Calculated properties

Compound  Space group  Functional  Remark  Volume [Å³ per atom]  expt.
CuLi4NBr2  Immm  r2SCAN  -  17.2  -
AuMgSb  F-43m  SevenNet-l3i5 (machine-learned potential)  -  23.5  -
Lu2Sc2HfN4  Cm  r2SCAN  -  13.7  -
Rh2LaO6  P-31m  SOGGA  -  13.0  -
Al2BNP2  Cm  PET-OMAD-S (machine-learned potential)  -  13.8  -
NaK3OBr2  I4mm  PBEsol  -  29.3  -
RhTa6Sb  P-4m2  r2SCAN  -  17.7  -
MgTb  Pm-3m  r2SCAN  -  27.3  volume = 26.96 Å³/atom (diffraction)
Sc2AgAuSn2S8  Imm2  HSE06  -  22.1  -
ordered ScBiTe0.25Se0.75  I4mm  PBEsol  -  24.8  -
Heusler Ru2TiSi  -  r2SCAN  -  13.3  -
PtAg5  C2/m  r2SCAN  -  16.9  -
NbAg2  P6/mmm  PET-OMat-S (machine-learned potential)  -  17.5  -
CrMoRu6  P-6m2  MS0  -  13.4  -
Co4Nb2V3Hf3  I4/mmm  r2SCAN  doubtful: it relaxed to a cell whose proportions differ from the given one's by over 8%  15.4  -
hexagonal triuranium octoxide  -  PBEsol  -  14.8  U3O8 (C222): volume = 15.08 Å³/atom (diffraction)
Ba6Mo3WO18  R3  r2SCAN  -  14.8  -
magnesium ditelluride (MgTe2)  Pnnm  r2SCAN  -  30.5  MgTe2 (Pa-3): volume = 28.89 Å³/atom (diffraction)
MgBaAsH  P4/nmm  LDA  -  21.5  -
VCu3O6  Cmc21  PET-OMat-S (machine-learned potential)  -  13.3  -
VHfN2  P4/mmm  r2SCAN  -  10.3  -
SnMgGe2O6  R3  LDA  -  12.7  -
Cu3Ni8  C2/m  EAM (force field)  -  11.3  -
GaScMg  P-62m  PBEsol  -  19.5  -